DFT results

Task: estimate the EAM (force field) result for Pt3Cu5 (I-4m2, tetragonal).
Answer: B0 165 GPa

Task: estimate the SevenNet-l3i5 (machine-learned potential) result for GdPd2In3 (P6/mmm, hexagonal).
Answer: B0 94 GPa

Task: estimate the PET-OMAD-S (machine-learned potential) result for CaAuAs (P-62m, hexagonal).
Answer: B0 79 GPa

Task: estimate the EAM (force field) result for Pt4PdNi7 (P-1, triclinic).
Answer: B0 202 GPa

Q: What does PET-MAD-S 1.6 (machine-learned potential) give for SnSi4 (I41/amd, tetragonal) (on the lattice of GeSi4)?
A: The B0 is 116 GPa.

Task: estimate the HSE06 hybrid DFT result for ScLiAlSn (Pmmm, orthorhombic).
Answer: B0 66 GPa

Q: What does DFT (PBEsol) give for Lu4SbSe3 (I4/mmm, tetragonal)?
A: The B0 is 85 GPa.

Task: estimate the r2SCAN meta-GGA result for Sr4Pt3P (Pmm2).
Answer: B0 51 GPa

Task: estimate the r2SCAN meta-GGA result for ZrRu2N (P4/nmm) (on the lattice of ZrNb2N) (remark: doubtful).
Answer: B0 105 GPa

Task: estimate the DFT (PBEsol) result for B2PSb (P3m1).
Answer: B0 129 GPa

Task: estimate the DFT (PBEsol) result for TiW2Al2 (P4/mbm, tetragonal).
Answer: B0 192 GPa

Q: What does PET-OMat-S (machine-learned potential) give for Ru7PtNi2 (P3m1, trigonal)?
A: The B0 is 264 GPa.

Q: What does PET-OMat-S (machine-learned potential) give for WAlGe (I4mm, tetragonal)?
A: The B0 is 158 GPa.

Task: estimate the MACE-MPA-0 (machine-learned potential) result for Nb5IrGa2 (I4/mmm).
Answer: B0 167 GPa

Q: What does PET-OMat-S (machine-learned potential) give for FeCuO3 (R-3, rhombohedral)?
A: The B0 is 175 GPa.

Q: What does PET-OMat-S (machine-learned potential) give for dichromium nitride (Pbcn, orthorhombic)?
A: The B0 is 249 GPa.
Experiment gives Cr2N (P-31m) a bulk modulus of 275 GPa (powder, synchrotron X-ray diffraction in a diamond anvil cell).